Computed values

| Crystal | Space group | Theory | V/N [Å^3/atom] | experiment |
|---|---|---|---|---|
| Ti2Se | P6_3/mmc, no. 194 | DFT (LDA) | 17 | Ti2Se (Pnnm): volume 16.46 Å³/atom (diffraction) |
| In2Ge | Fm-3m, no. 225 | DFT (LDA) | 25 | - |
| ZrScP2 | R-3m, no. 166 | DFT-r2SCAN | 19 | - |
| Pt4Si | P4/nmm, no. 129 | DFT-PBEsol | 15 | - |
| Sc3MgSe | Cmcm, no. 63 | DFT-PBEsol | 23 | - |
| Hf7Ta | I4/mmm, no. 139 | DFT-r2SCAN | 22 | - |
| Mg2Cu3Si-type Co3Mn2Ge | - | DFT-PBEsol | 12 | - |
| Pd3Ca2As | R-3m, no. 166 | DFT-r2SCAN | 19 | - |